DFT results

monoclinic UGdLaO6 (No. 11) / r2SCAN / largest atom-resolved magnetic moment: 6.85 μ_B / volume magnetization μ0M: 0.00 T / min(E_non-FM) − EFM: -1 meV per magnetic atom
cubic GaCo2Y (No. 225) / r2SCAN / largest atom-resolved magnetic moment: 1.38 μ_B / volume magnetization μ0M: 0.00 T / magnitude of the spin polarisation P at the Fermi energy: 0.00 % / min(E_non-FM) − EFM: -117.9 meV per magnetic atom
orthorhombic Ti2MnO6 (No. 70) / r2SCAN+U / largest atom-resolved magnetic moment: 2.58 μ_B / volume magnetization μ0M: 0.00 T / min(E_non-FM) − EFM: -4 meV per magnetic atom
tetragonal MnMg2N2 (No. 139) / r2SCAN+rVV10 / largest atom-resolved magnetic moment: 3.20 μ_B / volume magnetization μ0M: 0.00 T / min(E_non-FM) − EFM: -81 meV per magnetic atom
orthorhombic AlNi5Co4 (No. 65) / r2SCAN / largest atom-resolved magnetic moment: 2.03 μ_B / volume magnetization μ0M: 1.07 T / magnitude of the spin polarisation P at the Fermi energy: 57 % / min(E_non-FM) − EFM: 9 meV per magnetic atom
TiTa3Co8Ga3Si (Pm-3m) / r2SCAN / largest atom-resolved magnetic moment: 1.17 μ_B / volume magnetization μ0M: 0.46 T / magnitude of the spin polarisation P at the Fermi energy: 100 % / min(E_non-FM) − EFM: 132 meV per magnetic atom
monoclinic V2S3 (No. 11) / r2SCAN / largest atom-resolved magnetic moment: 1.62 μ_B / volume magnetization μ0M: 0.00 T / min(E_non-FM) − EFM: -26 meV per magnetic atom
rhombohedral CrGaSe3 (No. 160) / r2SCAN+rVV10 (remark: the magnetic order is undecided) / largest atom-resolved magnetic moment: 2.94 μ_B / volume magnetization μ0M: 0.31 T / min(E_non-FM) − EFM: 0.0 meV per magnetic atom
Cu13Ta2Nb10O36 (C2/m) / r2SCAN (remark: the magnetic order is undecided) / largest atom-resolved magnetic moment: 0.08 μ_B / volume magnetization μ0M: 0.01 T / magnitude of the spin polarisation P at the Fermi energy: 74 %
SrMnO4 (P21/c) / r2SCAN (remark: the magnetic order is undecided) / largest atom-resolved magnetic moment: 0.77 μ_B / volume magnetization μ0M: 0.14 T / magnitude of the spin polarisation P at the Fermi energy: 100 % / min(E_non-FM) − EFM: 2 meV per magnetic atom
Li6Co7 (P6/m) / r2SCAN / largest atom-resolved magnetic moment: 1.98 μ_B / volume magnetization μ0M: 0.88 T / magnitude of the spin polarisation P at the Fermi energy: 39 % / min(E_non-FM) − EFM: 10 meV per magnetic atom
hexagonal Ni2Fe3Si3 (No. 193) / r2SCAN / largest atom-resolved magnetic moment: 2.30 μ_B / volume magnetization μ0M: 0.00 T / magnitude of the spin polarisation P at the Fermi energy: 0.00 % / min(E_non-FM) − EFM: -23 meV per magnetic atom
rhombohedral V11S21 (No. 148) / r2SCAN (remark: the magnetic order is undecided) / largest atom-resolved magnetic moment: 1.82 μ_B / volume magnetization μ0M: 0.22 T / magnitude of the spin polarisation P at the Fermi energy: 100 % / min(E_non-FM) − EFM: -1 meV per magnetic atom
orthorhombic Cr5O12 (No. 60) / r2SCAN+U / largest atom-resolved magnetic moment: 2.33 μ_B / volume magnetization μ0M: 0.00 T / min(E_non-FM) − EFM: -12 meV per magnetic atom
orthorhombic Ni4Bi7AsO24 (No. 67) / r2SCAN+U (remark: the magnetic order is undecided) / largest atom-resolved magnetic moment: 1.69 μ_B / volume magnetization μ0M: 0.00 T / magnitude of the spin polarisation P at the Fermi energy: 0.00 % / min(E_non-FM) − EFM: -10.6 meV per magnetic atom
triclinic Cr4MnRb3Sb2O14 (No. 2) / r2SCAN / largest atom-resolved magnetic moment: 3.30 μ_B / volume magnetization μ0M: 0.00 T / min(E_non-FM) − EFM: -16 meV per magnetic atom
Ba8Ta14WTcO48 (P312) / r2SCAN (remark: the magnetic order is undecided) / largest atom-resolved magnetic moment: 1.74 μ_B / volume magnetization μ0M: 0.03 T / min(E_non-FM) − EFM: 0.0 meV per magnetic atom
orthorhombic BiAu2YLa4 (No. 19) / r2SCAN+rVV10 (remark: the magnetic order is undecided) / largest atom-resolved magnetic moment: 0.09 μ_B / volume magnetization μ0M: 0.04 T / magnitude of the spin polarisation P at the Fermi energy: 2 %
trigonal Sn3Cd6Ni17 (No. 147) / r2SCAN (remark: the magnetic order is undecided) / largest atom-resolved magnetic moment: 0.72 μ_B / volume magnetization μ0M: 0.00 T / magnitude of the spin polarisation P at the Fermi energy: 0.00 % / min(E_non-FM) − EFM: -3 meV per magnetic atom
orthorhombic GaCo4Y (No. 65) / r2SCAN / largest atom-resolved magnetic moment: 1.87 μ_B / volume magnetization μ0M: 0.00 T / magnitude of the spin polarisation P at the Fermi energy: 0.00 % / min(E_non-FM) − EFM: -23 meV per magnetic atom [experiment: GaCo4Y (alloy, P6/mmm): saturation moment per atom = 0.7167 μB (4 K, magnetisation to 9 T); GaCo4Y (alloy, P6/mmm): ordered moment = 1.6 μB (for Co, 2 K, powder neutron diffraction)]
monoclinic MnHgTe3O12 (No. 3) / r2SCAN+U (remark: the magnetic order is undecided) / largest atom-resolved magnetic moment: 2.58 μ_B / volume magnetization μ0M: 0.15 T / min(E_non-FM) − EFM: 0.0 meV per magnetic atom
orthorhombic SnNiMn (No. 63) / r2SCAN / largest atom-resolved magnetic moment: 3.90 μ_B / volume magnetization μ0M: 0.00 T / magnitude of the spin polarisation P at the Fermi energy: 0.00 % / min(E_non-FM) − EFM: -32 meV per magnetic atom
trigonal Hf5Te6 (No. 164) / r2SCAN+rVV10 (remark: the magnetic order is undecided) / largest atom-resolved magnetic moment: 0.20 μ_B / volume magnetization μ0M: 0.05 T / magnitude of the spin polarisation P at the Fermi energy: 42 % / min(E_non-FM) − EFM: 0.3 meV per magnetic atom
trigonal Co5O8 (No. 164) / r2SCAN+U+rVV10 (remark: the magnetic order is undecided) / largest atom-resolved magnetic moment: 2.44 μ_B / volume magnetization μ0M: 0.03 T / min(E_non-FM) − EFM: -17 meV per magnetic atom
orthorhombic Rh4Ru6La10NaSi8O (No. 38) / r2SCAN / largest atom-resolved magnetic moment: 0.05 μ_B / volume magnetization μ0M: 0.01 T / magnitude of the spin polarisation P at the Fermi energy: 4 % / min(E_non-FM) − EFM: 9 meV per magnetic atom
monoclinic CuP2O6 (No. 13) / HSE06 / largest atom-resolved magnetic moment: 0.79 μ_B / volume magnetization μ0M: 0.00 T / min(E_non-FM) − EFM: -1 meV per magnetic atom
monoclinic Hf3TiGe7TcF32 (No. 8) / r2SCAN+rVV10 (remark: the magnetic order is undecided) / largest atom-resolved magnetic moment: 3.49 μ_B / volume magnetization μ0M: 0.09 T / min(E_non-FM) − EFM: 0.0 meV per magnetic atom
Gd2Al2Si3O12 (I41/acd) / r2SCAN (remark: the magnetic order is undecided) / largest atom-resolved magnetic moment: 6.85 μ_B / volume magnetization μ0M: 0.00 T / min(E_non-FM) − EFM: -0.3 meV per magnetic atom
tetragonal VTl2F4 (No. 139) / r2SCAN+U / largest atom-resolved magnetic moment: 2.25 μ_B / volume magnetization μ0M: 0.00 T / min(E_non-FM) − EFM: -19 meV per magnetic atom
cubic Cu3Ba4O6Se (No. 229) / r2SCAN+U / largest atom-resolved magnetic moment: 0.53 μ_B / volume magnetization μ0M: 0.00 T / min(E_non-FM) − EFM: -140 meV per magnetic atom
orthorhombic Rh2Ni (No. 71) / r2SCAN / largest atom-resolved magnetic moment: 0.83 μ_B / volume magnetization μ0M: 0.52 T / magnitude of the spin polarisation P at the Fermi energy: 21 % / min(E_non-FM) − EFM: 6 meV per magnetic atom
tetragonal MnZr2Ge2 (No. 127) / r2SCAN (remark: the magnetic order is undecided) / largest atom-resolved magnetic moment: 3.60 μ_B / volume magnetization μ0M: 0.36 T / magnitude of the spin polarisation P at the Fermi energy: 42 % / min(E_non-FM) − EFM: 2 meV per magnetic atom